Calculated properties

With DD-PBE0, we obtain for Sc2Y3AlN6 (Cmmm) a calculated bandgap energy of 0.91 eV.

Calculations on GaAl₂N₃ (#44) (+2% biaxial (001) strain at constant perpendicular cell length) with TASK yield a calculated bandgap energy of 4.37 eV. Experimentally, GaAl2N3 (alloy, P63mc) has a band gap of 4.87 eV (film, optical transmittance and reflectance).